compound, experiment, theory, calculated lowest direct bandgap [eV]
zincblende BN, "BN (hexagonal (h-BN), P63/mmc): smallest direct gap 6.45 eV (film, doped, 300 K, photocurrent excitation spectroscopy)", DFT-HSE06, 10.58